DFT results

formula & space group & experimental value & theory & remark & heat of formation [eV/atom] \\
\hline
Pt2Ge3SeTe4 & Imm2 & - & DFT-PBEsol & - & -0.1 \\
In2CH2 & P-3m1 & - & TM & - & 0.6 \\
Lu2IrNi3 & R-3m & - & r²SCAN+rVV10 & - & -0.6 \\
ZrNbCO & P4/mmm & - & DFT-r2SCAN & - & -1.6 \\
RbNaZn2P2 & P-3m1 & - & DFT-HSE06 & - & -0.5 \\
ScGa3N3As & P3m1 & - & DFT-PBEsol & - & -0.6 \\
Br2ICl & C2/m & - & PET-OMAD-S+D3(BJ) (machine-learned potential) & - & -0.4 \\
ScZrCu2Ga2 & P-6m2 & - & DFT-HSE06 & - & -0.5 \\
Sr2Ir3Cu & R-3m & - & DFT-HSE06 & doubtful: it includes the strain energy of another functional's geometry & -0.2 \\
Lu3ScC2Cl4 & Pm & - & LAK & doubtful: it includes the strain energy of another functional's geometry & -1.8 \\
YInGa2N4 & I-4 & - & DFT-PBEsol & - & -0.6 \\
KCuI2 & I-42d & - & DFT-r2SCAN & - & -1.0 \\
K2ScRuO6 & Amm2 & - & DFT-r2SCAN & - & -1.8 \\
CrPb2 & P6_222 & - & DFT (LDA) & not the ground state; doubtful: it includes the strain energy of another functional's geometry & 0.7 \\
HfTaVSi6 & P2 & - & WC & - & -0.5 \\
YCuSn & P6_3mc & - & MS2 & doubtful: it includes the strain energy of another functional's geometry & -0.7 \\
YRh & P6_3/mmc & YRh (Pm-3m): formation enthalpy = -0.7887 eV/atom (powder, direct synthesis calorimetry at 1473 K) & r²SCAN+D3(BJ) & - & -0.8 \\
Rb5TlC2O6F2 & Pm & - & DFT (LDA) & doubtful: it includes the strain energy of another functional's geometry & -2.1 \\
CaMgY4O8 & Amm2 & - & vdW-DF-cx & doubtful: it includes the strain energy of another functional's geometry & -3.5 \\
SrCaPI & R3m & - & DFT-r2SCAN & - & -1.7 \\
Ta2PdAuAl2 & C2/m & - & mBEEF & - & -0.5 \\
LiTlCl2 & Cmcm & - & r²SCAN+rVV10+SOC & - & -1.6 \\
HfCrAg & P4/nmm & - & mBEEF & - & 0.1 \\
Ga4P2AsSb & P3m1 & - & TPSS & - & -0.3 \\
BaCdS2O8 & R-3 & - & SCAN+rVV10 & - & -2.1 \\
IrPtAl4 & C2/m & - & MACE-MPA-0 (machine-learned potential) & - & -0.7 \\
La6MoO12 & R-3 & - & DFT-PBEsol & - & -3.2 \\
InGaS2Se & Cmc21 & - & r²SCAN+D3(BJ) & - & -0.8 \\
Ta5Mo & Cmmm & - & DFT-HSE06 & - & -0.1 \\
Cr4AlInB4 & C2/m & - & DFT-r2SCAN & - & -0.2 \\
Zr2V3Cr & R-3m & - & DFT-PBEsol & - & 0.0 \\
Ag2NiSi & P63/mmc & - & DFT-HSE06 & doubtful: it includes the strain energy of another functional's geometry & 0.0 \\